DFT results

Compound & Space group & Case & experimental value & Theory & Result \\
\hline
NaLuS2 & R-3m & Sr substituting for Lu, 1 in 7 & - & PBEsol & lattice parameter a 3.895 Å; c-axis lattice parameter 19.77 Å; mean dopant–neighbour distance over the 6 closest atoms 2.870 Å; ΔV/V (per-atom volumes) 2.341 % \\
Hf$_{2}$ZrTiO$_{8}$ & Pmm2 & F-for-O substitution (F$_{O}$) (site 2 of 6), substitution level 1/16 & - & PBE & lattice parameter a 3.980 Å; unit-cell parameter b 6.446 Å; c-axis lattice parameter 9.502 Å; mean dopant–neighbour distance over the 2 closest atoms 2.051 Å; ΔV/V (per-atom volumes) 1.243 % \\
BaSrTi$_{2}$O$_{6}$ & I4mm & - & - & PBEsol & lattice parameter a 5.558 Å; c-axis lattice parameter 7.954 Å \\
Ge$_{3}$Si$_{3}$C$_{2}$ & P3m1 & - & - & PBEsol & lattice parameter a 3.492 Å; c-axis lattice parameter 11.91 Å \\
Sb2SSeI2 & P21/m & - & - & PBE+D3(BJ) & lattice parameter a 8.537 Å; unit-cell parameter b 4.086 Å; c-axis lattice parameter 10.27 Å \\
Li2SiO3 & Cmc21 & - & a = 9.36, b = 5.395, c = 4.675 Å (diffraction, on the paper's own axes), density 2.52 g/cm³ & r2SCAN & lattice parameter a 9.352 Å; unit-cell parameter b 5.353 Å; c-axis lattice parameter 4.654 Å; ρ 2.564 g/cm3; mean distance to the closest neighbouring atom 1.718 Å; separation of the closest pair of atoms 1.596 Å \\
ZnSiN2 & R3m & - & - & PBE+D3(BJ) & lattice parameter a 3.060 Å; c-axis lattice parameter 15.56 Å; ρ 4.797 g/cm3; mean distance to the closest neighbouring atom 1.780 Å; mean separation ⟨d⟩ between zinc and its 4 closest neighbors 1.979 Å \\
TaWS$_{2}$Se$_{2}$ & P3m1 & - & - & PBE+D3(BJ) & lattice parameter a 3.290 Å; c-axis lattice parameter 12.36 Å \\
NbSiC$_{2}$ & P6$_{3}$mc & P-for-C substitution (P$_{C}$) (next to 3 Nb and 1 Si), substitution level 1/16 & - & LDA & lattice parameter a 3.164 Å; c-axis lattice parameter 11.24 Å; mean dopant–neighbour distance over the 4 closest atoms 2.344 Å; ΔV/V (per-atom volumes) 2.194 % \\
PbGeSi$_{14}$ & P$\bar{4}$2m & - & - & PBE & lattice parameter a 5.584 Å; c-axis lattice parameter 11.13 Å \\
NaMoO$_{2}$ & R$\bar{3}$m & - & a = 2.92, c = 17.12 Å (α-NaFeO2 type) & PBEsol & lattice parameter a 2.827 Å; c-axis lattice parameter 17.73 Å; ρ 6.127 g/cm3; mean distance to the closest neighbouring atom 2.162 Å; separation of the closest pair of atoms 2.121 Å \\
hexagonal CdH$_{2}$O$_{2}$ & - & Ca-for-Cd substitution (Ca$_{Cd}$), substitution level 1/9 & - & r²SCAN+rVV10 & lattice parameter a 3.513 Å; c-axis lattice parameter 4.585 Å; mean dopant–neighbour distance over the 6 closest atoms 2.331 Å; ΔV/V (per-atom volumes) 0.874 % \\
HfTaZrN$_{3}$ & P3m1 & O-for-N substitution (O$_{N}$) (next to 3 Hf and 3 Zr), dopant: O, 8.33% & - & PBEsol & lattice parameter a 3.162 Å; c-axis lattice parameter 7.751 Å; mean dopant–neighbour distance over the 6 closest atoms 2.321 Å; ΔV/V (per-atom volumes) 0.160 % \\
CdZnTe2 & P3m1 & - & - & PBE & lattice parameter a 4.511 Å; c-axis lattice parameter 7.463 Å; ρ 5.466 g/cm3; mean distance to the closest neighbouring atom 2.731 Å; separation of the closest pair of atoms 2.683 Å \\
YScAlN$_{3}$ & C2/m & - & - & PBE & lattice parameter a 10.54 Å; unit-cell parameter b 3.217 Å; c-axis lattice parameter 9.040 Å; ρ 4.836 g/cm3; mean distance to the closest neighbouring atom 2.162 Å; conventional-cell β 114.6 degrees \\
Nb$_{2}$CSn MAX phase & P6$_{3}$/mmc & O-for-C substitution (O$_{C}$), substitution level 1/8 & - & PBEsol & lattice parameter a 3.239 Å; c-axis lattice parameter 13.66 Å; mean dopant–neighbour distance over the 6 closest atoms 2.200 Å; ΔV/V (per-atom volumes) -0.124 % \\
CoMnCTe & Pmn2$_{1}$ & N-for-C substitution (N$_{C}$), substitution level 1/8 & - & PBEsol & lattice parameter a 2.944 Å; unit-cell parameter b 6.765 Å; c-axis lattice parameter 5.450 Å; mean dopant–neighbour distance over the 5 closest atoms 1.925 Å; ΔV/V (per-atom volumes) -0.226 % \\
Si$_{4}$C$_{3}$Ge & I$\bar{4}$2m & B-for-Si substitution (B$_{Si}$), substitution level 1/16 & - & PBE & lattice parameter a 4.638 Å; c-axis lattice parameter 9.256 Å; mean dopant–neighbour distance over the 3 closest atoms 1.781 Å; ΔV/V (per-atom volumes) -2.423 % \\
Ta$_{2}$NbN$_{3}$ & - & film, in (10$\bar{1}$0) orientation,, approximately 9 Å thick, indexed in the unit cell of the ordered structure & - & PBEsol & lattice parameter a 2.895 Å; unit-cell parameter b 5.184 Å; mean distance to the closest neighbouring atom 2.031 Å; vertical height h between the lowest and highest atoms 8.060 Å \\
MgZnSn$_{4}$O$_{10}$ & Amm2 & Sb-for-Sn substitution (Sb$_{Sn}$) (site 1 of 2), substitution level 1/12 & - & PBE & lattice parameter a 10.41 Å; unit-cell parameter b 4.001 Å; c-axis lattice parameter 10.50 Å; mean dopant–neighbour distance over the 6 closest atoms 2.059 Å; ΔV/V (per-atom volumes) 0.845 % \\
Ge$_{2}$Si & Cm & P-for-Si substitution (P$_{Si}$), substitution level 1/10 & - & PBEsol & lattice parameter a 6.843 Å; unit-cell parameter b 11.89 Å; c-axis lattice parameter 3.948 Å; mean dopant–neighbour distance over the 4 closest atoms 2.413 Å; ΔV/V (per-atom volumes) -0.164 % \\
GaAl$_{5}$N$_{6}$ & Cm & Ge-for-Al substitution (Ge$_{Al}$) (site 2 of 5), substitution level 1/10 & - & PBE & lattice parameter a 16.43 Å; unit-cell parameter b 3.167 Å; c-axis lattice parameter 5.113 Å; mean dopant–neighbour distance over the 4 closest atoms 2.029 Å; ΔV/V (per-atom volumes) 2.486 % \\
eta2-AlCu & - & In-for-Al substitution (In$_{Al}$) (next to 6 Al and 6 Cu), substitution level 1/15 & - & PBEsol & lattice parameter a 12.06 Å; unit-cell parameter b 4.083 Å; c-axis lattice parameter 6.856 Å; mean dopant–neighbour distance over the 12 closest atoms 2.763 Å; ΔV/V (per-atom volumes) 1.839 % \\
ZrTiSi$_{4}$ & F222 & - & - & PBEsol & lattice parameter a 4.925 Å; unit-cell parameter b 8.423 Å; c-axis lattice parameter 8.731 Å \\